First-principles data

| crystal | symmetry | system | theory | remark | result | lab value |
|---|---|---|---|---|---|---|
| Zr2VAl3 | R-3m | -2.4% uniaxial strain along [0001] | r2SCAN meta-GGA | - | computed band gap Eg 0.00 eV | - |
| Sb2S3 | P21/c | -1.6% biaxial strain in the (010) plane | r2SCAN+D3(BJ) | - | elastic strain energy 2.967 meV/atom; mean in-plane stress (negative in compression) -1.165 GPa | - |
| Ta3Ru | Pm-3n | - | DFT (PBEsol) | - | E_form -0.26 eV atom⁻¹ | - |
| MgHg2Zn3S6 | P3m1 | at p = 2 GPa | HSE06 hybrid DFT | - | computed Eg^dir 1.915 eV | - |
| Ti6IrBi | Pm-3 | biaxial ε∥ = +0.5%, (001) plane | DFT (PBEsol) | - | volume per atom 16.6 Å^3/atom | - |
| Cd5Hg3S8 | P3m1 | - | Stillinger-Weber (force field) | without LO-TO splitting | top zone-centre optical mode 378 cm-1 | - |
| MgCdSSe | R3m | -2.25% biaxial strain in the (0001) plane | r2SCAN meta-GGA | - | lowest ω_opt(Γ) (< 0 if imaginary) 49.19 cm-1; Tr(κL)/3 at room temperature 9.164 W/m-K; lattice thermal conductivity perpendicular to the c axis at room temperature 9.892 W/m-K; lattice thermal conductivity in the c direction at room temperature 7.709 W/m-K; direction-averaged lattice contribution to the thermal conductivity at room temperature with every element isotopically pure 9.471 W/m-K | - |
| Zn3Cu | P63/mmc | - | HSEsol+SOC | - | computed band gap Eg 0.00 eV | - |
| Zr2AuAl3 | R-3m | - | EAM (force field) | - | compression modulus 114 GPa | - |
| Sc2ZrIn | P4/mmm | - | HSE12s | - | volume per atom 23.3 Å^3/atom | - |
| BS | Fmm2 | on the lattice of BSe | GLLB-SC | - | computed band gap Eg 2.75 eV | unstrained BS (rhombohedral layered r-BS, R-3m): band gap 3.1 eV (powder, 300 K, UV-visible absorption spectroscopy) |
| Zr2PdCu2 | I4/mmm | - | AM05 | doubtful: it includes the strain energy of another functional's geometry | E_form -0.28 eV atom⁻¹ | - |
| Sr2CuAl | R3m | - | DFT (PBEsol) | - | basal-plane ρλ 18.22 10⁻¹⁶ Ω m²; ρλ along the c-axis 21.05 10⁻¹⁶ Ω m²; Poisson's ratio νH in the Hill approximation 0.364; longitudinal sound velocity vl (polycrystalline) 2.919 km/s; transverse acoustic velocity vT in polycrystalline form 1.352 km/s; Debye temperature ΘD from the average sound velocity 141.6 K | - |
| Cs3RbAg2Bi2 | Pm | - | LC-ωPBE | - | compression modulus 15 GPa | - |
| Hf2GeN | P6_3/mmc | - | DFT (PBEsol) | without LO-TO splitting | top zone-centre optical mode 546 cm-1 | - |
| MnP-type PtGe | Pnma | - | PET-OMat-S (machine-learned potential) | - | volume per atom 16.8 Å^3/atom | volume 16.14 Å³/atom (diffraction) |
| NaTbO2 | I41/amd | +1% biaxial strain in the (001) plane | HSE06 hybrid DFT | - | maximum local spin moment 5.883 μB | - |
| Tl3In2I5 | C2/m | - | PET-MAD-S 1.6 (machine-learned potential) | - | lowest ω_opt(Γ) (< 0 if imaginary) 23.47 cm-1 | - |
| Sr2RuGa | R3m | biaxial ε∥ = -0.75%, (0001) plane | WC+SOC | - | computed band gap Eg 0.00 eV | - |
| silver(III) oxide (Ag2O3) | Fdd2 | +3% uniaxial strain parallel to [001] | SevenNet-l3i5+D3(BJ) (machine-learned potential) | without LO-TO splitting | top zone-centre optical mode 514 cm-1 | - |
| GeTiO4 | Cc | biaxial ε∥ = -1%, (100) plane | DFT (PBEsol) | without LO-TO splitting | top zone-centre optical mode 1004 cm-1 | - |
| AgCd2GaTe4 | I-42m | - | HSE06 hybrid DFT | - | computed Eg^dir 1.345 eV | - |
| Ti3IrAgIn3 | P-6 | - | r2SCAN meta-GGA | - | calculated density 8.852 g/cm^3; mean NN distance 2.704 Å; cell length a 7.473 Å; unit-cell edge length c 3.057 Å; avg. NN distance at the Ag site (11 neighbors) 2.916 Å | - |
| GeSi5C5Sn | P3m1 | at p = 20 GPa | DFT (PBEsol) | - | volume per atom 11.3 Å^3/atom | - |
| VNbMoP3 | R3 | biaxial ε∥ = +1.6%, (0001) plane | DFT (PBEsol) | - | lowest ω_opt(Γ) (< 0 if imaginary) 196.6 cm-1 | - |
| BeO | P42/mnm | +2.4% biaxial strain in the (100) plane | TASK | - | computed band gap Eg 9.20 eV | unstrained BeO (wurtzite, P63mc): band gap 10.6 eV |
| WNi3 | I4/mmm | - | HSE06 hybrid DFT | - | compression modulus 275 GPa | - |
| ScAs3Se6 | R3m | - | HSE06+D3(BJ) | - | volume per atom 21.8 Å^3/atom | - |
| Ca2AgSn | Fm-3m | - | HSE12s | - | computed band gap Eg 0.00 eV | - |
| Nb3CuAu2Zn6 | Cmmm | - | HSE06 hybrid DFT | - | DOS within ~0.4 eV of EF 0.328 states/eV per atom | - |
| ErNbSi | P4/nmm | - | PET-OMat-S (machine-learned potential) | - | volume per atom 20.5 Å^3/atom | - |
| SnPt3Ge2 | P6/mmm | - | PET-OMat-S (machine-learned potential) | doubtful: it relaxed to a cell whose proportions differ from the given one's by over 8% | lowest ω_opt(Γ) (< 0 if imaginary) -45.41 cm-1 | - |